Task: estimate the PBEsol result for AuSn2Sb (space group R-3m).
Answer: DOS within ~0.2 eV of E_F 0.473 states/eV per atom and Fermi-surface average of v_F 9.253 10⁵ m/s

Q: What does PET-OMat-S (machine-learned potential) give for AgCuMgSiTe4 (space group I-4)?
A: The mean atomic volume is 30 Å³ per atom.

Q: What does LDA give for As2Mg (space group Pna2_1)?
A: The conduction-band effective mass is 0.47 mₑ.

Task: estimate the PBEsol result for Cu2Ga2SSe3 (space group C2).
Answer: polycrystalline longitudinal sound velocity 4.663 km/s, transverse acoustic velocity v_T in polycrystalline form 2.447 km/s and θ_D from elastic constants 296.9 K

Task: estimate the PBEsol+SOC result for Fe2NiPd (space group Cmmm).
Answer: DOS within ~0.2 eV of E_F 0.619 states/eV per atom, highest spin moment of any atom 2.713 μB and maximum magnitude of the site-projected orbital moment 0.060 μB

Q: What does r²SCAN give for AlIn3P2Sb2 (space group Cm)?
A: The formation energy is -0.3 eV/atom.

Task: estimate the PBEsol result for wurtzite zinc telluride (space group P6_3mc) (+1.2% isotropic strain within the (10-10) plane) (remark: doubtful).
Answer: average high-frequency dielectric constant 8.820 and mean long-wavelength refractive index 2.970
In the lab, unstrained ZnTe (F-43m) shows an electronic permittivity of 7.28 (300 K). In the lab, unstrained ZnTe (cubic, point group -43m, F-43m) shows a refractive index of 2.93 (single crystal, at 690 nm).

Q: What does HSE06+D3 give for AsSSi (space group P-1) (+2.4% [100] uniaxial strain)?
A: The min. optical phonon freq. at Γ (imag. as negative) is 111.7 cm⁻¹.

Q: What does HISS give for LiK2BiBr6 (space group R3)?
A: The elastic stiffness constant C13 is 9.38 GPa, the elastic stiffness constant C33 is 15.97 GPa, the elastic stiffness constant C44 is 3.92 GPa, the ν_VRH is 0.375, the polycrystalline longitudinal sound velocity is 2.275 km/s and the transverse acoustic velocity v_T in polycrystalline form is 1.018 km/s.

Task: estimate the r²SCAN result for rhombohedral LaAlO3 (space group R-3c).
Answer: average high-frequency dielectric constant 4.399, mean long-wavelength refractive index 2.097 and birefringence (n_e − n_o) -0.012
In the lab, it shows an electronic permittivity of 4.51 (perovskite, single crystal, FTIR reflectivity with factorized TO-LO fit) and a refractive index of 2 (single crystal, at 611 nm).

Task: estimate the HSE06+D3 result for elemental phosphorus (space group R-3m) (at 2 gigapascals).
Answer: volume change -21.59 %

Task: estimate the r²SCAN result for Pb2ClF5 (space group I4mm).
Answer: mean atomic volume 24 Å³ per atom